According to DFT-r2SCAN, a chemically disordered alloy of ScS$_{1-x}$As$_x$ (x = 0.5) (space group No. 225) has a volume per atom of 19.1 Å3/atom.

At the DFT-r2SCAN level, a chemically disordered alloy of Sr$_4$Hf$_{1.857}$Ti$_{1.143}$O$_{10}$ (space group No. 139) shows a volume per atom of 13.7 Å3/atom.

According to r2SCAN+U, a random alloy of Ni0.875Mg0.125O (space group Fm-3m) has a volume per atom of 9.2 Å3/atom.

According to DFT-r2SCAN, Bi$_2$NiCoO$_6$ (bismuth nickel cobalt oxide) (space group No. 14) has a volume per atom of 11.2 Å3/atom.

At the DFT-r2SCAN level, a chemically disordered alloy of B$_x$Al$_{1-x}$As (x = 0.969) (space group No. 216) shows a volume per atom of 13.9 Å3/atom.

At the DFT-r2SCAN level, Ba$_3$Mn$_2$IrO$_9$ (barium manganese iridium oxide) (space group No. 166) shows a volume per atom of 13.3 Å3/atom.

At the DFT-r2SCAN level, a chemically disordered alloy of Mg$_x$Cr$_{1-x}$S (x = 0.625) (space group No. 225) shows a volume per atom of 17.2 Å3/atom.

At the DFT-r2SCAN level, a random alloy of Ru0.25Ti0.75 (space group P63/mmc) (remark: The cell didn't keep the structure that is given, since the atoms of one kind of site moved 0.43 Å together, its atoms lie 0.42 Å (rms) from their sites and it was strained by 11%, so its values are those of a distorted form) shows a volume per atom of 15.8 Å3/atom.

At the r2SCAN+U level, a chemically disordered alloy of V$_x$Ir$_{1-x}$O$_2$ (x = 0.75) (space group No. 51) (remark: The cell didn't keep the structure that is given, since the atoms of one kind of site moved 0.10 Å together, so its values are those of a distorted form) shows a volume per atom of 10.1 Å3/atom.

At the DFT-r2SCAN level, a random alloy of Gd2Si0.75Ge0.25O5 (space group P21/c) shows a volume per atom of 13.1 Å3/atom.

According to DFT-r2SCAN, SnMnSb$_2$O$_8$ (space group No. 65) has a volume per atom of 11.9 Å3/atom.

According to DFT-r2SCAN, ordered Ga$_{0.5}$Al$_{1.5}$O$_3$ (space group No. 148) has a volume per atom of 8.8 Å3/atom.

At the DFT-r2SCAN level, a chemically disordered alloy of Mg$_x$Cr$_{1-x}$S (x = 0.938) (space group No. 225) shows a volume per atom of 17.6 Å3/atom.

At the r2SCAN+rVV10 level, C$_8$H$_8$BF$_2$LiN$_2$O$_4$ (space group No. 11) shows a volume per atom of 10.0 Å3/atom.

According to DFT-r2SCAN, ThNi2B2C (space group I4/mmm) has a volume per atom of 11.4 Å3/atom.

According to r2SCAN+rVV10, a chemically disordered alloy of Cu$_2$ZnSi$_{0.083}$Ge$_{0.917}$Te$_4$ (space group No. 121) has a volume per atom of 26.7 Å3/atom.

According to DFT-r2SCAN, a random alloy of Ir0.75Ni0.25Ge (space group Pnma) has a volume per atom of 15.1 Å3/atom.

According to DFT-r2SCAN, a chemically disordered alloy of Ca$_4$Ir$_{0.5}$Pt$_{0.5}$O$_6$ (space group No. 167) has a volume per atom of 12.8 Å3/atom.

At the r2SCAN+rVV10 level, HgPb$_2$O$_2$Br$_2$ (space group No. 12) shows a volume per atom of 23.0 Å3/atom.

At the DFT-r2SCAN level, a random alloy of CaBiRu2O7 (space group Fd-3m) shows a volume per atom of 12.2 Å3/atom.

At the r2SCAN+U level, a chemically disordered alloy of NiTi$_x$Mn$_{1-x}$O$_3$ (x = 0.75) (space group No. 148) shows a volume per atom of 10.0 Å3/atom.

At the DFT-r2SCAN level, a chemically disordered alloy of Mg$_2$Ge$_{0.114}$Si$_{0.886}$ (space group No. 225) shows a volume per atom of 21.2 Å3/atom.

At the DFT-r2SCAN level, a chemically disordered alloy of (Ta$_x$Nb$_{1-x}$)$_2$O$_5$ (x = 0.75) (space group No. 15) shows a volume per atom of 12.0 Å3/atom.

According to DFT-r2SCAN, Ti$_3$TaO$_8$ (titanium tantalum oxide) (space group No. 3) has a volume per atom of 10.7 Å3/atom.

According to DFT-r2SCAN, CoMn$_4$O$_8$ (cobalt manganese oxide) (space group No. 12) has a volume per atom of 10.8 Å3/atom.

At the r2SCAN+rVV10 level, Sr$_2$P (strontium phosphide) (space group No. 164) shows a volume per atom of 42.5 Å3/atom.

According to DFT-r2SCAN, Sc$_4$GeS$_2$ (space group No. 63) has a volume per atom of 19.4 Å3/atom.

At the DFT-r2SCAN level, Sn$_3$Zn$_3$Cu$_6$Se$_4$S$_8$ (space group No. 8) shows a volume per atom of 20.9 Å3/atom.

According to r2SCAN+rVV10, ordered CrSeI$_{0.5}$Br$_{0.5}$ (space group No. 25) has a volume per atom of 25.5 Å3/atom.

According to DFT-r2SCAN, a random alloy of In0.933B0.067N (space group P63mc) has a volume per atom of 14.9 Å3/atom.

According to DFT-r2SCAN, a chemically disordered alloy of In$_x$Sc$_{1-x}$TaO$_4$ (x = 0.1) (space group No. 13) has a volume per atom of 11.7 Å3/atom.

According to DFT-r2SCAN, 2H delafossite AlAgO$_2$ has a volume per atom of 11.0 Å3/atom. Experiment gives it a volume of 11.09 Å³/atom (diffraction).